Computed values

Th$_3$Ru in I$\bar{4}$2m, no. 121 / r²SCAN / formation energy -0.25 eV/atom
Li$_3$CoNi$_3$Al$_7$ in R3m, no. 160 / phonons alone in PBEsol, at 300 K / mean free path of electrons at 300 K 14.5 nm
Tl$_2$BaS$_2$ in P$\bar{3}$m1, no. 164 / r²SCAN / volume 33.0 Å³/atom
NaMnAs in P4/nmm, no. 129 / r²SCAN+rVV10, averaged at 300 K / mean hole mass 0.66 mₑ
Lu2CCl2 in P3m1 / r²SCAN+rVV10, averaged at 300 K / mean hole mass 2.50 mₑ
thallium monoselenide in Fm$\bar{3}$m, no. 225 / r²SCAN, for the best-conducting or the mean polarisation / photon energy at which transitions between bands give an ε2 of 1 for the best-conducting or the mean polarisation 1.34 eV / energy of the lowest plasmon for the best-conducting or the mean polarisation 1.40 eV
Zr$_3$B$_4$C in R$\bar{3}$m, no. 166 / GGA-PBEsol / mean linear thermal expansion at 300 K in the full quasi-harmonic approximation by PBEsol 5.0 10⁻⁶/K / share of the other modes' expansion at 300 K that stiffening modes cancel, by PBEsol 0.0 %
KCaH$_3$ in Pnma, no. 62 / HSE / calculated band gap 4.54 eV
double perovskite Sr$_2$CrSbO$_6$ in C2/m, no. 12 / r²SCAN+U / density 6.03 g/cm³ / energy above competing phases -49 meV/atom
YGeI in P$\bar{3}$m1, no. 164 / r²SCAN+rVV10 / width of the hyperbolic range of photon energy 0.38 eV / chroma C* 13 / lightness L* 69 / redness a* 1 / yellowness b* 13 / least plasma energy over polarisations 0.50 eV
ThSiTe in P4/nmm, no. 129 / r²SCAN+rVV10 / share of sunlight that a flat surface absorbs 55 % / plasmonic quality −ε1/ε2 at 633 nm 0.00 / reflectance at 633 nm 35 %
sodium lanthanum sulfide in R$\bar{3}$m, no. 166 / r²SCAN, at 300 K with vibrations / volume at 300 K with vibrations by r2SCAN 26.05 Å³ per atom
KTaS$_2$ in R$\bar{3}$m, no. 166, wavelength: 633, thickness: 10 / r²SCAN / chroma C* 25 / share of sunlight that a flat surface absorbs 53 % / transmittance of daylight through a film 10 nm thick 83 % / width of the hyperbolic range of photon energy 1.43 eV / contrast of the reflectance between polarisations at 633 nm 38 points
AgZnScS$_3$ in R3m, no. 160 / a switching path (energies and Berry phases in r²SCAN) / ideal switching field 21.8 MV/cm
LaCd$_2$SbO$_6$ in P4$_2$/n, no. 86 / r²SCAN / magnetic moment 0.00 μB/atom
CuAlCl4 in P-42c / HSE / calculated least direct gap 4.70 eV [expt.: optical gap 4.39 eV (powder, diffuse reflectance)]
delafossite CuRhO$_2$ / r²SCAN / volume 11.7 Å³/atom [expt.: volume 11.71 Å³/atom (diffraction)]
ScMgRu2 in Fm-3m / r²SCAN / magnetic moment 0.00 μB/atom
thorium oxysulfide in P4/nmm, no. 129 / r²SCAN, averaged at 300 K / mean hole mass 0.85 mₑ
Ge(SeO3)2 in Pa-3 / r²SCAN+D4 / formation energy -1.15 eV/atom
BaSr$_2$Ge$_2$N$_2$ in P2$_1$/m, no. 11 / r²SCAN+rVV10 / density 4.96 g/cm³ / energy above competing phases -8 meV/atom / cohesive energy 4.25 eV/atom / states at Fermi level 0.17 per eV per atom
CsCu$_2$Cl$_3$ in Cmcm, no. 63 / r²SCAN+rVV10 / formation energy -1.21 eV/atom
Zr$_2$Cu in I4/mmm, no. 139 / r²SCAN / root-mean-square Fermi velocity 4.55 10⁵ m/s
KNaCa$_2$(BO$_3$)$_2$ in P$\bar{6}$, no. 174 / r²SCAN (remark: without LO-TO splitting) / highest zone-center phonon 1223 cm-1